Simulation summary

When CoTa4As [P4/mcc] is calculated with r²SCAN+rVV10, the compression modulus is 229 GPa.
We ran r2SCAN on Mo3Si [P42/nbc] and found that its ΔEf is -0.2 eV/atom. As measured, Mo3Si (Pm-3n) has a formation enthalpy of -118.4 kJ/mol (298 K, thermochemical tables).
We ran isotropic Eliashberg theory in r²SCAN on hcp Ru [P63/mmc] and found that its r2SCAN-based isotropic Migdal–Eliashberg critical temperature corrected for spin-orbit interaction where applicable is 1.4 K.
We ran r2SCAN on BiMn2O5 [Pbam] and found that its maximum on-site magnetic moment is 3.18 μB, its net magnetization is 0.00 T and its energetic preference for ferromagnetism over the lowest-lying alternative ordering is -25 meV per magnetic atom.
We ran HSE06 on NbRbTeO6 [Imma] and found that its computed electronic band gap is 4.1 eV.
When Cd5TeS4 [I-4] is calculated with HSE06, the computed direct band gap is 1.87 eV, the density ρ is 5.00 g/cm3 and the energy above the convex hull of competing phases is 20 meV/atom. In the lab, CdS0.8Te0.2 (alloy, wurtzite, P63mc) shows an optical gap of 2.0 eV (film, direct allowed transition, optical transmission).
We ran r²SCAN+rVV10 on CuCsS3 [C2/c] and found that its V/N is 25 A^3/atom.
When Mn2Pd9Sb [P4/mmm] is calculated with r2SCAN, the compression modulus is 162 GPa.
When Ga4Zr5 [P63/mcm] is calculated with PBEsol, the V/N is 19 A^3/atom.
We ran r²SCAN+rVV10 on Ta3Te2 [I4/mmm] and found that its net magnetic moment μ is 0.0 μB per atom.
When ZnMn2C [P63/mmc] is calculated with r2SCAN (remark: the magnetic order is undecided), the maximum on-site magnetic moment is 2.55 μB, the net magnetization is 0.00 T, the spin polarization ratio at the Fermi energy (absolute value) is 0.00 % and the energetic preference for ferromagnetism over the lowest-lying alternative ordering is -3 meV per magnetic atom.
We ran r²SCAN+rVV10 on the (110) surface of HgCl2 [Pnma] and found that its surface formation energy is 0.2 J m-2.
We ran r²SCAN+rVV10 on a (111) slab of Bi5InHg2 [Cm] and found that its surface formation energy is 0.4 J m-2.
When GaFeZnO4 [Imma] is calculated with r2SCAN, the ΔEf is -1.8 eV/atom.
When BiSbTe2 [P3m1] is calculated with r2SCAN (remark: only rough, in a semimetal), the ratio of the second-largest to the largest principal plasma energy is 0.93.
We ran r²SCAN+rVV10 on orpiment (As2S3) [P21/c] and found that its largest principal effective mass of holes is 5.98 mₑ, its energy separation to the next band at the valence band maximum is 0.28 eV, its minimum splitting between the top two valence bands near the VBM is 0.10 eV and its energy separation between the VBM and the opposite-spin valence band edge is 0.00 eV.
When Ti2CeO6 [C2/c] is calculated with r²SCAN+rVV10, the modulus of rigidity (G) is 66 GPa and the Young's modulus E is 173 GPa.
We ran r2SCAN on Zr5Zn4 [P63/mcm] and found that its ratio of the second-largest to the largest principal plasma energy is 0.80, its solar absorption efficiency of a flat surface is 42 %, its daylight transmittance at a film thickness of 200 nm is 0.00 %, its −ε′/ε″ (555 nm) is 0.09, its optical reflectivity at a wavelength of 555 nm is 50 % and its reflectivity difference ΔR between polarisations at λ = 555 nm is 2 points.
When SbP2O7 [P21/c] is calculated with r2SCAN, the electronic contribution to the dielectric constant is 2.95, the lowest optical phonon frequency at Γ is 33 cm⁻¹, the highest phonon frequency at Γ with the non-analytical term correction is 1285 cm⁻¹, the wavenumber of the lowest infrared-active vibration is 85 cm⁻¹ and the static birefringence Δn(0) is 0.368.
We ran r²SCAN+rVV10 on Y4TeS2 [R-3m] and found that its ratio of the second-largest to the largest principal plasma energy is 1, its solar absorption efficiency of a flat surface is 50 %, its daylight transmittance at a film thickness of 10 nm is 44 %, its −ε′/ε″ (633 nm) is 0.12, its optical reflectivity at a wavelength of 633 nm is 50 % and its reflectivity difference ΔR between polarisations at λ = 633 nm is 3 points.
We ran r2SCAN on GaNa5Ge2 [P21/m] and found that its Debye average elastic wave velocity (vm) is 2.37 km/s, its max. P-wave velocity VP over all directions is 4.95 km/s, its min. single-crystal sound speed (all directions) is 1.52 km/s, its polycrystalline specific acoustic impedance ρv_L is 10.0 MRayl and its Cahill's glass limit of the phonon thermal conductivity at 300 K is 0.49 W/m-K.
We ran HSE06 on Ba3Sc4O9 [R-3] and found that its computed electronic band gap is 5.1 eV.
We ran r²SCAN+rVV10 on a (021) slab of TlSeS [C2] and found that its surface formation energy is 0.3 J m-2.
When a (11-26) slab of Bi3Ag [R-3m] is calculated with r²SCAN+rVV10, the surface formation energy is 0.6 J m-2.
We ran a photodiode's simulation (drift-diffusion, with HSE06's gap and carriers and r²SCAN+rVV10's spectrum) on B3 BeTe and found that its bandwidth × quantum efficiency is 0.00 GHz and its QE at 940 nm is 0.00 %.
When Ag2NaTe2 [P-3m1] is calculated with r2SCAN, the minimum principal-axis plasma energy ħω_p,min is 1.89 eV, the ratio of the second-largest to the largest principal plasma energy is 1, the solar absorption efficiency of a flat surface is 66 %, the daylight transmittance at a film thickness of 10 nm is 92 %, the −ε′/ε″ (633 nm) is 0.00 and the optical reflectivity at a wavelength of 633 nm is 10 %.
When a (103) slab of RuMoNb6 [I4/mmm] is calculated with r²SCAN+rVV10, the electron work function is 3.9 eV.
We ran r²SCAN+D4 on GaGeTe [R-3m] and found that its lowest optical phonon frequency at Γ is 41 cm⁻¹, its highest phonon frequency at Γ with the non-analytical term correction is 297 cm⁻¹ and its static dielectric constant perpendicular to the layers is 8.51.
We ran r²SCAN, of the electrons alone, at long wavelengths on Ag2S [Cmcm] and found that its optical anisotropy Δn is 0.287 and its index of refraction is 3.009. In experiments on Ag2S (P21/c), the refractive index is 3.55 (at 589 nm, only one index listed).
When a (001) slab of CuHfSiAs [P4/nmm] is calculated with PBEsol, the surface formation energy is 1.5 J m-2.
When Sn2Sc2O7 [P21/c] is calculated with HSE06, the computed electronic band gap is 4.2 eV.
When L12 AlCu3 [Pm-3m] is calculated with r2SCAN, the minimum over directions of the phonon-limited resistivity ρ at 300 K (r2SCAN, with SOC correction if any) is 3.99 μΩ cm.